First-principles data

According to PBE+D3(BJ), a sheet of Mo3SnTe8 (remark: doubtful) has an E$_{vac}$ − E$_{F}$ of 4.5 eV. At the r2SCAN+rVV10 level, Sr2NbWO6 (P4/m) (at 8 GPa) shows an electronic density of states near the Fermi level (within about 0.2 eV) of 0.233 states/eV per atom. At the DFT (PBE) level, SnCd$_{2}$GeO$_{6}$ (R3, no. 146) (same cell size and shape as Zn$_{2}$SnGeO$_{6}$) (remark: doubtful: the result may have an error that comes from the set-up or the analysis) shows a mean radius of the first coordination shell around the cadmium site of 2.213 Å. According to RPBE, TiCrN (P3m1) (remark: doubtful: the average over energy may be far from the value at the Fermi level itself, and can even change the other way) has an electronic density of states near the Fermi level (within about 0.2 eV) of 0.501 states/eV per atom. At the DFT (PBE) level, hexagonal WO3 (P6/mmm) shows a K$_{0}$ of 177 GPa. Experimentally, WO3 (P21/c) has a bulk modulus of 27 GPa. At the mBJ level, CSiO$_{4}$ (I4$_{1}$md, no. 109) (under uniaxial strain of +2.4% in the [110] direction) shows a hole effective mass (harmonic mean over directions) of 3.040 m_0. According to DFT (PBE), a sheet of WReS4 has an E$_{vac}$ − E$_{F}$ of 4.3 eV. According to DFT (PBEsol), WS$_{3}$ (Pm-3m, no. 221) ((111) in-plane biaxial strain of -2.4%) (remark: doubtful) has a lowest zone-centre optic mode frequency (negative when imaginary) of 56.94 cm^-1. At the DFT (r2SCAN) level, B2 AuMg shows an atomic volume of 18 Å³ per atom. In experiments on it, the volume is 17.31 Å³/atom (diffraction). According to PBE+U, MgMnFe4O8 (F-43m) has a largest local magnetic moment (spin contribution) of 4.470 μ_B. At the DFT (PBEsol) level, Mo$_{2}$Ba$_{3}$O$_{7}$ (I4/mmm, no. 139) ((110) in-plane biaxial strain of -1%) shows an ε$_{⊥}$ (normal to the (110) plane) of 0.776 %. At the mBJ level, ordered PbS$_{0.375}$Se$_{0.625}$ (Pm, no. 6) ((001) in-plane biaxial strain of +1.6%) (remark: doubtful) shows a hole effective mass (harmonic mean over directions) of 0.202 m_0. At the PBE+D3(BJ) level, SnMoS2Se2 (P3m1) shows a formation energy of -0.4 eV/atom. According to DFT-LDA, ordered Ta$_{0.5}$Nb$_{0.5}$N (P-6m2, no. 187) (remark: doubtful: it includes the strain energy of another functional's geometry) has an energy per atom referenced to the P-62m atomic arrangement of -0.495 meV per atom. According to PBE+D3(BJ), AlBAs2 (P-3m1) has an atomic volume of 17 Å³ per atom. At the r2SCAN+D3(BJ) level, Al$_{3}$Ga$_{5}$Se$_{6}$S$_{2}$ (P3m1, no. 156) ((0001) in-plane biaxial strain of +2%) shows a calculated band-gap energy of 1.0 eV.